Simulation summary

Q: What does r²SCAN give for HfZr₂Mn₈Al (space group Cm) (remark: the magnetic order is undecided)?
A: The maximum atomic magnetic moment μ_max is 3.87 μ_B, the magnetisation μ0M is 0.00 T, the magnitude of the spin polarization at the Fermi level is 0.00 % and the energy of the lowest non-ferromagnetic order relative to the ferromagnetic state is -157 meV per magnetic atom.

Task: estimate the r²SCAN result for HoRh₂Sn (space group I4/mmm).
Answer: formation energy per atom -0.88 eV per atom

Task: estimate the r2SCAN+rVV10 result for Ni₂CrTe₃ (space group P3m1).
Answer: mass per unit volume 6.95 g/cm3, E_compound − E_competing phases 55 meV/atom, E_coh 3.75 eV per atom and density of states at the Fermi level 0.53 per eV per atom

Q: What does r2SCAN+U give for a (012)-oriented surface of CaFeO(AsO₄) (space group P2₁2₁2₁) (remark: may be polar)?
A: The surface energy γ is 0.81 J/m^2.

Q: What does HSE give for CaZn2As2 (space group P-3m1)?
A: The magnetic moment per atom is 0.00 Bohr magnetons per atom.

Q: What does r2SCAN0 give for Na6Mo10O33 (space group P-1)?
A: The calculated smallest direct gap is 5.71 eV, the mass per unit volume is 4.07 g/cm3 and the E_compound − E_competing phases is 15 meV/atom.

Q: What does r²SCAN give for CaYMg₆ (space group Amm2)?
A: The calculated bandgap is 0.00 eV.

Q: What does r²SCAN give for interstitial C in L12 Cu3Al (space group Pm-3m)?
A: The single-atom carbon binding energy in the host is -2.47 eV, the ΔV on adding one C atom is 9.5 Å³ and the C-induced change in net cell magnetic moment (one atom added) is 0.00 μ_B.

Task: estimate the r2SCAN+rVV10 result for a (150)-oriented surface of Sb₅Se (space group Imm2).
Answer: surface energy γ 0.38 J/m^2

Q: What does r2SCAN+rVV10 give for ScTe₂ (space group Pnma)?
A: The magnetic moment per atom is 0.00 Bohr magnetons per atom.

Task: estimate the r2SCAN+rVV10 result for Sc₅Ge₂ (space group C2/c).
Answer: average volume per atom 21.6 Å3/atom

Q: What does r²SCAN give for LaZnPb (space group P6₃/mmc)?
A: The mass per unit volume is 8.34 g/cm3, the E_compound − E_competing phases is -58 meV/atom, the E_coh is 3.40 eV per atom and the density of states at the Fermi level is 0.09 per eV per atom.

Q: What does r2SCAN+rVV10 give for MgNi₂ (space group Fd3̄m)?
A: The average volume per atom is 12.7 Å3/atom.
Experimentally, MgNi2 (P63/mmc) has a volume of 13.29 Å³/atom (diffraction).

Task: estimate the r²SCAN result for Bi₂Mg₄O₉ (space group P3̄c1).
Answer: mass per unit volume 6.38 g/cm3, E_compound − E_competing phases -5 meV/atom and E_coh 4.49 eV per atom

Q: What does r²SCAN give for CeRhGe3 (space group I4mm)?
A: The mass per unit volume is 7.85 g/cm3, the E_compound − E_competing phases is -40 meV/atom, the E_coh is 4.97 eV per atom and the density of states at the Fermi level is 0.33 per eV per atom.

Q: What does r2SCANh give for Ag₇MgCd₄Ge₄S₁₆ (space group P1)?
A: The mass per unit volume is 4.56 g/cm3 and the E_compound − E_competing phases is 54 meV/atom.

Task: estimate the r²SCAN result for YCo₂Ge₂ (space group I4/mmm).
Answer: mass per unit volume 7.40 g/cm3, E_compound − E_competing phases -67 meV/atom, E_coh 4.82 eV per atom and density of states at the Fermi level 0.48 per eV per atom

Q: What does derived from a search for surface states (r2SCAN+rVV10) give for Mg₂GaSbN₄ (space group Pc)?
A: The surface-to-bulk band gap ratio (semilocal DFT) is 84 %.

Task: estimate the r²SCAN result for Lu₂CoAl₄Ge₂ (space group I4/mmm).
Answer: average volume per atom 17.6 Å3/atom

Q: What does r2SCAN+rVV10 give for Al₂Te₃ (space group R3̄c)?
A: The mass per unit volume is 5.43 g/cm3, the E_compound − E_competing phases is 97 meV/atom and the E_coh is 3.43 eV per atom.
Measurements on Al2Te3 (hexagonal, P63mc) find a density of 4.5 g/cm³. Measurements on Al2Te3 (phase not stated) find a cohesive energy of 3.36 eV per atom (heats of formation).

Q: What does r²SCAN give for the (10-11) surface of GdCo3B2 (space group P6/mmm)?
A: The surface energy γ is 2.20 J/m^2.

Q: What does r²SCAN give for a (0001)-oriented surface of Hf₅Sn₂ (space group R3̄m)?
A: The work function φ is 3.66 eV.

Task: estimate the r2SCAN+rVV10 result for Cu8Hg4TcSi3Te8Se8 (space group C2).
Answer: bulk modulus K 63 GPa

Task: estimate the r2SCAN+rVV10 result for vacancy-ordered double perovskite Cs₂ZrCl₆.
Answer: bulk modulus K 16 GPa

Task: estimate the r²SCAN result for the Bᵢ defect in MoZn₇ (space group Fm3̄m).
Answer: ΔV on adding one B atom 11.2 Å³ and B-induced change in net cell magnetic moment (one atom added) 0.00 μ_B

Q: What does r²SCAN give for HfTa₄Mo₅ (space group R3̄m)?
A: The mean surface energy of the equilibrium morphology is 2.786 J/m^2, the flatness of the Wulff polyhedron is 1, the equilibrium crystal shape (ECS) elongation is 1, the Wulff crystal sphericity is 0.95 and the energy of formation for a particle 5 nanometres in size is 0.231 eV per atom.

Q: What does r2SCAN+rVV10 give for the (010) surface of Tl2SnTe3 (space group Pnma)?
A: The surface energy γ is 0.31 J/m^2.

Q: What does HSE give for Mg₂SnSiAs₄ (space group I4̄)?
A: The Nv*K* for holes (HSE06) is 1.0, the HSE06 hole effective mass along the lightest direction is 0.48 m0, the maximum effective mass of holes over all directions with the HSE06 hybrid functional is 0.68 m0, the smallest HSE06-calculated vertical energy distance from the hole band to the next band near the VB edge is 0.04 eV, the assured Nv*K* for holes (HSE06) is 1.0 and the assured hole DOS mass mdh calculated with the HSE06 hybrid functional is 0.59 m0.

Q: What does r²SCAN give for La₄TiN₅ (space group I4)?
A: The mass per unit volume is 6.67 g/cm3, the E_compound − E_competing phases is 102 meV/atom, the E_coh is 5.95 eV per atom and the density of states at the Fermi level is 0.22 per eV per atom.

Q: What does the study of doping limits (r2SCAN, against HSE06's band edges) give for ordered Ga₀.₅Al₀.₅N (space group Pna2₁)?
A: The p-type pinning energy relative to the VBM is 0.27 eV and the upper limit of the Fermi level under n-type doping, measured down from the CBM is -0.43 eV.

Task: estimate the r2SCAN+U result for SrMnGe2O6 (space group C2/c).
Answer: G 49 GPa and Young's modulus (Y) 126 GPa

Task: estimate the HSE result for BiScSe3 (space group P21/m).
Answer: calculated bandgap 1.59 eV